Computed values

Compound & Space group & Functional & Result & measured \\
\hline
trirutile zinc tantalate & - & r²SCANh & volume 11 Å³/atom & ZnTa2O6 (Pbcn): volume 11.32 Å³/atom (diffraction) \\
Co2Al5 & P63/mmc & HSEsol & spin moment of Co 0.00 μB & - \\